Computed values

Within DFT-PBE, SrSn3Te4 in Pm-3m is found to have a volume of 34 Å³/atom.
Within DFT-r2SCAN, tetragonal NbW$_{2}$Ge$_{3}$Si$_{3}$ in I4mm, no. 107 (biaxially strained by +2% in the (100) plane) is found to have a volume of 15 Å³/atom.
Within DFT-PBE, rhombohedral K$_{2}$TaNbO$_{6}$ in R3m, no. 160 (biaxially strained by -0.75% in the (0001) plane) is found to have a volume of 13 Å³/atom.
Within SevenNet-0 (machine-learned potential), monoclinic Ga$_{4}$PAsSb$_{2}$ in Cm, no. 8 (biaxially strained by +1.6% in the (001) plane) is found to have a volume of 26 Å³/atom.
Within MACE-MPA-0 (machine-learned potential), Sr2HfTiO6 in P4/m (+1.5% biaxial strain in the (001) plane) is found to have a volume of 13 Å³/atom.
Within PET-OMat-S (machine-learned potential), rhombohedral Co$_{3}$NiSi$_{4}$ in R3, no. 146 is found to have a volume of 11 Å³/atom.
Within DFT (LDA), orthorhombic ordered Sc$_{0.5}$In$_{0.5}$N in Pna2$_{1}$, no. 33 is found to have a volume of 14 Å³/atom.
In experiments on SrH2 (Pnma), the volume is 14.93 Å³/atom (293 K, diffraction). cubic SrH$_{2}$ in Fm$\bar{3}$m, no. 225 was studied in SevenNet-l3i5 (machine-learned potential), where its volume equals 16 Å³/atom.
Experimentally, unstrained SiO2 (C2221) has a volume of 15.08 Å³/atom (diffraction). orthorhombic tridymite (SiO$_{2}$) in C222$_{1}$, no. 20 (biaxially strained by -1.2% in the (001) plane) was studied in non-SCC DFTB (tight binding), where its volume equals 14 Å³/atom.
trigonal AlB$_{2}$N$_{3}$ in P$\bar{3}$m1, no. 164 was studied in DFT (LDA), where its volume equals 10 Å³/atom.
Within DFT-PBEsol, trigonal In$_{2}$GaPSb$_{2}$ in P3m1, no. 156 is found to have a volume of 29 Å³/atom.
monoclinic Ga$_{2}$Al$_{3}$NP$_{4}$ in Cm, no. 8 (biaxially strained by -1.5% in the (100) plane) was studied in GFN1-xTB (tight binding), where its volume equals 19 Å³/atom.
Within SevenNet-0+D3(BJ) (machine-learned potential), TeI2 in P42/mnm (at 2 GPa) is found to have a volume of 38 Å³/atom.
Zn2SSe in P3m1 (P3m1 order with 25% unlike pairs) was studied in Stillinger-Weber (force field), where its volume equals 21 Å³/atom.
PtPdGeSi in P21/m was studied in DFT-r2SCAN, where its volume equals 16 Å³/atom.
Experimentally, SnS (Fm-3m) has a volume of 24.39 Å³/atom (diffraction). rock-salt SnS was studied in DFT-r2SCAN, where its volume equals 24 Å³/atom.
Within DFT-PBE, tetragonal NaTlSn$_{2}$As$_{4}$ in I$\bar{4}$, no. 82 (at p = 3 GPa) is found to have a volume of 29 Å³/atom.
Within MACE-MPA-0 (machine-learned potential), hexagonal Ag$_{2}$Ga in P$\bar{6}$2m, no. 189 (at p = 1.5 GPa) is found to have a volume of 17 Å³/atom.
monoclinic NiV$_{2}$O$_{3}$F$_{6}$ in Cc, no. 9 was studied in PBE+U, where its volume equals 14 Å³/atom.
Within GFN1-xTB (tight binding), orthorhombic Ge$_{3}$Si$_{11}$ in Imm2, no. 44 (+1.5% uniaxial strain parallel to [100]) is found to have a volume of 23 Å³/atom.
Within DFT-r2SCAN, rhombohedral GaScO$_{3}$ in R$\bar{3}$c, no. 167 is found to have a volume of 12 Å³/atom.
Within PET-OMat-S (machine-learned potential), orthorhombic ordered Ta$_{0.75}$Nb$_{0.25}$P in Pmmm, no. 47 is found to have a volume of 16 Å³/atom.
Experimentally, SiC (F-43m) at ambient pressure has a volume of 10.35 Å³/atom (diffraction). 3C-SiC in F-43m (at 10 GPa) was studied in DFT (LDA), where its volume equals 10 Å³/atom.
Experiment gives unstrained ScAlO3 (Pnma) a volume of 9.30 Å³/atom (293 K, diffraction). Within MACE-MPA-0 (machine-learned potential), monoclinic ScAlO$_{3}$ in C2/m, no. 12 (biaxially strained by -1.6% in the (001) plane) is found to have a volume of 11 Å³/atom.
tetragonal NaLaZr$_{2}$O$_{6}$ in P4/mmm, no. 123 (at p = 4 GPa) was studied in SevenNet-0 (machine-learned potential), where its volume equals 14 Å³/atom.
Within DFT-PBEsol, monoclinic ordered In$_{0.5}$Ga$_{0.5}$N in Cm, no. 8 (-1% uniaxial strain parallel to [010]) is found to have a volume of 13 Å³/atom.
Measurements on BaTiO3 (Amm2) find a volume of 12.87 Å³/atom (diffraction). Within MACE-MPA-0+D3(BJ) (machine-learned potential), orthorhombic BaTiO$_{3}$ in Amm2, no. 38 is found to have a volume of 13 Å³/atom.
monoclinic ZrI$_{4}$ in P2/c, no. 13 (-1.2% uniaxial strain parallel to [100]) was studied in DFT (LDA), where its volume equals 38 Å³/atom.
In experiments on unstrained RbAgF3 (I4/mcm), the volume is 16.94 Å³/atom (diffraction). RbAgF3 in Pm-3m (-0.5% uniaxial strain along [111]) was studied in DFT-r2SCAN, where its volume equals 16 Å³/atom.
In experiments on S (Fddd) at ambient pressure, the volume is 25.76 Å³/atom (298 K, diffraction). S in P3221 (at 1 GPa) was studied in PBE+D4, where its volume equals 21 Å³/atom.
hexagonal Ta$_{2}$NbP$_{3}$ in P$\bar{6}$2c, no. 190 was studied in PET-OMat-S (machine-learned potential), where its volume equals 18 Å³/atom.
trigonal Co$_{7}$Ge$_{2}$Si$_{2}$ in P3m1, no. 156 (biaxially strained by -1% in the (10$\bar{1}$0) plane) was studied in PET-OMat-S (machine-learned potential), where its volume equals 12 Å³/atom.